First-principles data

GGA-PBE gives Ba2TiSnO6 [P4/mmm] (remark: doubtful) a m_e* of 0.42 m₀.
GGA-PBE predicts that rhombohedral LiBiO3 (lithium bismuth oxide) [#167] has a m_e* of 0.47 m₀.
PBE+D3(BJ) predicts that β-BiI [C2/m] has a m_e* of 0.15 m₀. When it is measured, the electron mass is 0.15 m_e (2.6e+18 carriers per cm³, in the basal plane, Shubnikov-de Haas cyclotron mass).
mBJ predicts that 18R-ZnS has a m_e* of 0.27 m₀. In the lab, ZnS (hexagonal (C6v)) shows an electron mass of 0.28 m_e (single crystal).
r²SCAN predicts that marcasite FeS2 [#58] (under biaxial strain of -1% in the (001) plane) has a m_e* of 1.57 m₀.
DFT-LDA predicts that Cs2NaLaCl6 [P4/mmm] (at 8 GPa) has a m_e* of 0.99 m₀.
GGA-PBEsol predicts that rhombohedral RbLiTaNbO6 [#146] (lattice fixed to that of KLiTaNbO6) (remark: doubtful) has a m_e* of 1.31 m₀.
r²SCAN predicts that delafossite CuTaN2 (remark: doubtful) has a m_e* of 0.35 m₀.
GGA-PBE gives trigonal YLuO3 (yttrium lutetium oxide) [#156] a m_e* of 0.48 m₀.
SCAN predicts that orthorhombic BaSrTi2O6 (barium strontium titanium oxide) [#25] has a m_e* of 0.70 m₀.
GLLB-SC gives tetragonal ZrOS (under biaxial strain of -2.4% in the (110) plane) a m_e* of 0.40 m₀.
GGA-PBE gives rhombohedral In4AlN5 (indium aluminum nitride) [#166] a m_e* of 0.09 m₀.
GFN1-xTB (tight binding) gives rhombohedral PbSi4C5 [#160] (under biaxial strain of +2.4% in the (0001) plane) a m_e* of 0.43 m₀.
r²SCAN gives rhombohedral Cd5SeTe4 [#160] a m_e* of 0.09 m₀.
mBJ gives Pt4S5Se3 [Cm] (remark: doubtful) a m_e* of 0.44 m₀.
GGA-PBE gives orthorhombic BaPbTi2O6 (barium lead titanium oxide) [#38] a m_e* of 0.77 m₀.
DFT-LDA gives theta-Al2O3 [#12] ([010] axis strained uniaxially by -0.8%) a m_e* of 0.40 m₀.
vdW-DF2 gives rhombohedral LiScF4 (lithium scandium fluoride) [#166] (under +1.5% shear between [0001] and [1-100]) (remark: doubtful) a m_e* of 7.78 m₀.
AM05 gives rhombohedral MgAs2TiS6 [#146] (remark: doubtful) a m_e* of 1.14 m₀.
GGA-PBEsol gives Mg3CdHg4O8 [Pm] (remark: doubtful: the gap is so narrow that the bands may be inverted) a m_e* of 1.14 m₀.
GGA-PBE predicts that In4GaAl2P7 [R3m] has a m_e* of 0.14 m₀.
GGA-PBEsol gives rhombohedral MgAl2SnO6 (magnesium aluminum tin oxide) [#155] (at 4 GPa) a m_e* of 0.32 m₀.
PW91 predicts that Al2B3N4P [Imm2] has a m_e* of 0.52 m₀.
r²SCAN gives monoclinic La4N3F3 [#10] (biaxially strained by -4.5% in the (001) plane, cell otherwise fixed) a m_e* of 0.68 m₀.